{"formula": "WSeTe", "sg": "P-6m2, hexagonal", "xc": "DFT-LDA", "theoretical bandgap energy [eV]": 0.71}
{"formula": "Ba3TaTi2O9", "sg": "P4/mmm, tetragonal", "xc": "DFT (PBE)", "atomic volume [Å³/atom]": 13.4}
{"formula": "GeSc2SeTe3", "case": "ultrathin sheet", "xc": "DFT (PBEsol)", "average in-plane Young's modulus Y2D [N/m]": 105.1}
{"formula": "IrBi2", "sg": "P2_1/c, monoclinic", "xc": "PET-OMat-S+D3(BJ) (machine-learned potential)", "atomic volume [Å³/atom]": 24.8}
{"formula": "PbSiC2", "sg": "P3m1, trigonal", "case": "ε_biax = -0.5% in the (10-10) plane", "xc": "DFT (PBE)", "theoretical bandgap energy [eV]": 0.66}
{"formula": "InAlPAs", "sg": "P3m1", "case": "+1% biaxial strain in the (0001) plane", "xc": "DFT (PBEsol)", "energy relative to the unstrained structure [meV atom⁻¹]": 2.179, "mean in-plane stress (negative in compression) [GPa]": 1.452}
{"formula": "awaruite (FeNi3)", "xc": "EAM (force field)", "lowest optical phonon frequency at Γ (imaginary shown as negative) [cm^-1]": 209.2}
{"formula": "Mg2CdZn5O8", "sg": "Cm", "xc": "MACE-MPA-0 (machine-learned potential)", "formation energy per atom [eV per atom]": -1.81}
{"formula": "GdIr4Cu2Zn6", "sg": "Immm", "xc": "PBE+U", "maximum local spin moment [μ_B]": 6.910}
{"formula": "L12 LaSn3", "case": "+2.25% strain along [001], no Poisson relaxation", "xc": "DFT (PBEsol)", "remark": "without LO-TO splitting", "maximum zone-center phonon frequency (no LO-TO splitting) [cm^-1]": 143}
{"formula": "ordered AlAs0.75Sb0.25", "sg": "Cm, monoclinic", "case": "(010) plane strained biaxially by +4.5%, remaining dimensions unchanged", "xc": "DFT (PBEsol)", "average nearest-neighbor distance [angstrom]": 2.554, "minimum first-shell distance around As [angstrom]": 2.524, "longest center-to-vertex distance in the As coordination polyhedron [angstrom]": 2.603}
{"formula": "Y2Sc3GaN6", "sg": "P3m1, trigonal", "xc": "B3LYP", "theoretical minimum vertical band gap [eV]": 2.586}
{"formula": "L12 Ag3Au", "sg": "Pm-3m", "xc": "PET-OMAD-S (machine-learned potential)", "remark": "without LO-TO splitting", "maximum zone-center phonon frequency (no LO-TO splitting) [cm^-1]": 169}
{"formula": "Mg3S2Se", "sg": "P3m1, trigonal", "case": "at 3 gigapascals", "xc": "DFT (PBEsol)", "unit-cell parameter a [angstrom]": 3.993, "lattice parameter c [angstrom]": 9.805, "ρ_calc [g/cm³]": 2.649, "average nearest-neighbor distance [angstrom]": 2.426, "Mg-site bond length averaged over the 4 nearest neighbours [angstrom]": 2.448}
{"formula": "WNbTe4", "case": "ultrathin sheet", "xc": "DFT (r2SCAN)", "average DOS within approximately ±0.2 eV of the Fermi level [states/eV per atom]": 0.599, "average in-plane Young's modulus Y2D [N/m]": 70.63}
{"formula": "MgB2ZrO6", "sg": "R-3, rhombohedral", "xc": "DFT (PBEsol)", "harmonic average of the effective mass of holes over crystal directions [m0]": 2.181}
{"formula": "ZnPbSeTe", "sg": "P3m1, trigonal", "xc": "DFT (PBE)", "remark": "without LO-TO splitting", "maximum zone-center phonon frequency (no LO-TO splitting) [cm^-1]": 188}
{"formula": "NiSi2", "sg": "Fm-3m, cubic", "experiment": "volume = 13.17 Å³/atom (diffraction)", "xc": "DFT (PBEsol)", "atomic volume [Å³/atom]": 13.0}
{"formula": "PtCuTi", "sg": "F-43m", "xc": "DFT (PBEsol)", "average DOS within approximately ±0.2 eV of the Fermi level [states/eV per atom]": 1.323, "mean Fermi speed [10⁵ m/s]": 2.779, "near-EF spin polarization [%]": 14.27, "maximum local spin moment [μ_B]": 0.541}
{"formula": "HfTaPd2Si4", "sg": "Pm", "case": "-1% biaxial strain in the (100) plane", "xc": "DFT (PBE)", "theoretical bandgap energy [eV]": 0.00}
{"formula": "SiV2MoO10", "case": "ultrathin sheet, uniaxial ΔL/L0 = +1.5% along the in-plane direction orthogonal to a shortest lattice vector", "xc": "PET-OMat-S (machine-learned potential)", "energy relative to the unstrained structure [meV atom⁻¹]": 0.596, "uniaxial stress (tension positive) [N/m]": 0.485}
{"formula": "protoenstatite (MgSiO3)", "case": "ε_biax = +1.2% in the (001) plane", "experiment": "unstrained MgSiO3 (Pbcn): volume = 11.19 Å³/atom (diffraction)", "xc": "DFT-LDA", "atomic volume [Å³/atom]": 10.7}
{"formula": "TaN", "sg": "P6_3/mmc, hexagonal", "xc": "DFT (PBE)", "lowest optical phonon frequency at Γ (imaginary shown as negative) [cm^-1]": 113.8}
{"formula": "AlB5N5P", "sg": "P3m1", "case": "at 8 GPa", "xc": "PBE+D3(BJ)", "unit-cell parameter a [angstrom]": 2.619, "lattice parameter c [angstrom]": 16.79, "ρ_calc [g/cm³]": 3.031, "average nearest-neighbor distance [angstrom]": 1.603, "minimum first-shell distance around B [angstrom]": 1.512, "longest center-to-vertex distance in the B coordination polyhedron [angstrom]": 1.798}
{"formula": "B3 MgO", "xc": "DFT (PBE)", "energy relative to wurtzite [meV atom⁻¹]": 33.02}
{"formula": "CsGaO2", "sg": "P4/mmm", "xc": "DFT (r2SCAN)", "average DOS within approximately ±0.2 eV of the Fermi level [states/eV per atom]": 0.157, "mean Fermi speed [10⁵ m/s]": 2.880}
{"formula": "Hf2TaNbN4", "sg": "P-6m2, hexagonal", "case": "P-6m2 site ordering, fraction of unlike pairs = 40%", "xc": "DFT (PBEsol)", "theoretical bandgap energy [eV]": 0.00}
{"formula": "IrPdNi2Si4", "sg": "Pm, monoclinic", "case": "ε_biax = -2% in the (010) plane", "xc": "DFT (PBEsol)", "unit-cell parameter a [angstrom]": 5.152, "b lattice parameter [angstrom]": 3.493, "lattice parameter c [angstrom]": 5.779, "ρ_calc [g/cm³]": 8.435, "average nearest-neighbor distance [angstrom]": 2.320, "minimum first-shell distance around Ni [angstrom]": 2.265}
{"formula": "Bi2FeAlO6", "sg": "R3, rhombohedral", "case": "uniaxial [0001] strain of +1%", "xc": "PW91", "remark": "doubtful", "conduction-band effective mass [m0]": 7.65}
{"formula": "MoW3S2Se6", "case": "sheet", "xc": "DFT (PBEsol)", "unit-cell parameter a [angstrom]": 6.479, "b lattice parameter [angstrom]": 11.21, "average nearest-neighbor distance [angstrom]": 2.458, "thickness d from the bottommost to the topmost atom [angstrom]": 3.395, "minimum first-shell distance around S [angstrom]": 2.396, "longest center-to-vertex distance in the S coordination polyhedron [angstrom]": 2.404}
{"formula": "Sr2GaNbO6", "sg": "P4/mmm", "xc": "MACE-MPA-0 (machine-learned potential)", "bulk modulus B [GPa]": 147}
{"formula": "BaSnZr2O6", "sg": "P4/mmm, tetragonal", "xc": "DFT (PBE)", "remark": "doubtful", "conduction-band effective mass [m0]": 0.90}